Simulation summary

PET-OMat-S (machine-learned potential) gives AlInGa6Sb8 (F-43m) a V/N of 31 Å³/atom.

PET-OMat-S (machine-learned potential) predicts that CoIrAl2 (P4/mmm) has a V/N of 13 Å³/atom.

GFN1-xTB (tight binding) predicts that laitakarite (Bi4Se3) has a V/N of 27 Å³/atom. Experiment gives it a volume of 30.08 Å³/atom (diffraction).

DFT-PBE gives GeC (Cm, #8) a V/N of 12 Å³/atom.

BLYP predicts that alpha-MoB2 (P6/mmm, #191) has a V/N of 9 Å³/atom. Measurements on it find a volume of 8.36 Å³/atom (diffraction).

DFT (LDA) gives cubic V3Si a V/N of 12 Å³/atom. In the lab, it shows a volume of 13.30 Å³/atom (diffraction).

PET-OMAD-S (machine-learned potential) predicts that TaBe2 (Fd-3m, #227) has a V/N of 11 Å³/atom.

DFT-PBEsol gives body-centered cubic Rb ([001] axis strained uniaxially by +3%) a V/N of 85 Å³/atom. In the lab, unstrained Rb (Im-3m) shows a volume of 88.56 Å³/atom (90 K, diffraction).